Simulation summary

optB88-vdW predicts that ZrPtCoZn (I-4m2) (remark: doubtful: it includes the strain energy of another functional's geometry) has a ΔE_f of -0.58 eV atom⁻¹.
Experimentally, AgInTe2 (I-42d) has a band gap of 0.93 eV. HISS+SOC predicts that chalcopyrite silver indium telluride has a computed band gap of 1.12 eV.
HISS predicts that Co1 In1 Sc2 (P4/mmm) (-1.5% (100) biaxial strain, out-of-plane dimension fixed) has a lowest optical-branch frequency at the BZ center (negative for an imaginary mode) of 131.9 cm-1.
HISS predicts that Hf1 S2 Se2 Ti1 (C2/m) has a computed minimum vertical band gap of 0.996 eV.
DFT-LDA predicts that Br2 I2 O1 Tl1 W1 (C2/m) has an average DOS within approximately ±0.4 eV of the Fermi level of 0.545 states/eV per atom, a Voigt–Reuss–Hill shear modulus of 25.60 GPa, a VRH Young's modulus of 64.56 GPa, a maximum zone-centre phonon frequency ω_max of the modelled cell of 594.1 cm-1 and a VRH Poisson's ratio of 0.261.
rVV10 gives CuPbSeTe (Pmn21) an average DOS within approximately ±0.2 eV of the Fermi level of 0.582 states/eV per atom.
DFT-LDA gives Br1 I2 Sc1 (C2/m) (remark: without LO-TO splitting) an ω_max(Γ) of 268 cm-1.
PBE0+SOC gives CdIn4P4Se (R3m) a cell volume per atom of 26.2 Å^3/atom.
r²SCAN predicts that Cd1 Na2 Se4 Si1 (I-42m) has a cell volume per atom of 24.0 Å^3/atom.
HSE gives Eu1 Ni2 Si2 (I4/mmm) an average DOS within approximately ±0.4 eV of the Fermi level of 0.502 states/eV per atom and a largest single-site spin moment (m_max) of 6.881 μ_B.
GGA-PBEsol predicts that TaCoGe (P4/nmm) (+0.75% uniaxial strain along [001]) (remark: without LO-TO splitting) has an ω_max(Γ) of 324 cm-1.
mBEEF predicts that Cl6 Ge1 Rb1 Sc1 (P312) has a cell volume per atom of 31.7 Å^3/atom.
GGA-PBEsol predicts that In1 N1 Ti3 (Pm-3m) (uniaxially strained by +4.5% along [001]) (remark: doubtful) has an E_strained − E_unstrained of 4.045 meV/atom.
HSE gives NiPdZn2As2 (P-4m2) an average DOS within approximately ±0.2 eV of the Fermi level of 0.212 states/eV per atom.
GGA-PBEsol predicts that Ti2V2CN3 (Pm) has a bulk modulus of 309 GPa.
DFT-LDA predicts that C1 Sn5 (P3m1) has a lowest optical-branch frequency at the BZ center (negative for an imaginary mode) of 33.43 cm-1.
When AgTaO3 (R3c) is measured, the volume is 12.10 Å³/atom (diffraction). r²SCAN+D3(BJ) predicts that silver tantalate (R-3) has a cell volume per atom of 13.4 Å^3/atom.
GGA-PBEsol predicts that CdZn2STe2 (I-4m2) (remark: without LO-TO splitting) has an ω_max(Γ) of 255 cm-1.
HSE gives Be1 Cu2 (I4/mmm) an average DOS within approximately ±0.2 eV of the Fermi level of 0.203 states/eV per atom, a Voigt–Reuss–Hill shear modulus of 67.37 GPa, a VRH Young's modulus of 173.8 GPa, a c11 of 191.0 GPa, a c12 of 105.3 GPa and a c13 of 116.8 GPa.
r²SCAN predicts that Br4 Ca1 Cs2 I2 Sr1 (I4/mmm) has a cell volume per atom of 43.1 Å^3/atom.
DFT-LDA predicts that Ag2 Al2 Mg1 (C2/m) (under 3 GPa pressure) has a cell volume per atom of 16.2 Å^3/atom.
MACE-MPA-0 (machine-learned potential) predicts that Au3 Mn1 S4 (I-42m) (remark: doubtful: it relaxed to a cell whose proportions differ from the given one's by over 8%) has a cell volume per atom of 21.5 Å^3/atom.
GGA-PBEsol predicts that As1 Ga4 Sb3 (P3m1) has an average DOS within approximately ±0.2 eV of the Fermi level of 0.036 states/eV per atom.
GGA-PBEsol gives Al1 Ba1 Ga2 Mg4 (P4/mmm) (remark: without LO-TO splitting) an ω_max(Γ) of 291 cm-1.
r²SCAN predicts that Ag2 Rh1 Ti1 (I4/mmm) (under 3 GPa pressure) has an average DOS within approximately ±0.2 eV of the Fermi level of 0.411 states/eV per atom and an avg. Fermi velocity v_F of 4.108 10⁵ m/s.
HSE predicts that silicon carbide (P42/mnm) (remark: doubtful: it includes the strain energy of another functional's geometry) has a relative energy E_rel (reference: P63mc structure) of 87.74 meV/atom.
HSE predicts that In3 Pd1 Pt2 (P-3m1) has a ΔE_f of -0.64 eV atom⁻¹.
PET-MAD-S 1.6 (machine-learned potential) predicts that IrPtCu6 (P4/mmm) has a cell volume per atom of 12.4 Å^3/atom.
When Au0.5Pt0.5 (alloy) is measured, the resistivity is 43.5 μΩ cm (quenched single-phase solid solution, approximate maximum near 50% Au). r²SCAN gives Au1 Pt1 (Pmmn) an intrinsic resistivity at 300 K of 10.2 micro-ohm cm.
GGA-PBEsol predicts that Ag1 Ga1 Mg2 Te4 (I-42m) (uniaxially strained by +4.5% along [001]) has a lowest optical-branch frequency at the BZ center (negative for an imaginary mode) of 39.07 cm-1.
HSE predicts that Pt5 Sn1 (P-1) has a computed band gap of 0.00 eV.
r²SCAN gives Cu2 S3 Si1 (Cmc21) ((010) plane strained biaxially by +2.25%) (remark: without LO-TO splitting) an ω_max(Γ) of 537 cm-1.